Calculated properties

CuHgSBr (Pna2<sub>1</sub>) by r2SCAN+rVV10 => volume 23.5 Å³/atom; vs experiment: CuHgSBr (Pbam): volume 23.74 Å³/atom (diffraction)
AgCuZrSe<sub>3</sub> (Pmma) by DFT-r2SCAN => volume 22.5 Å³/atom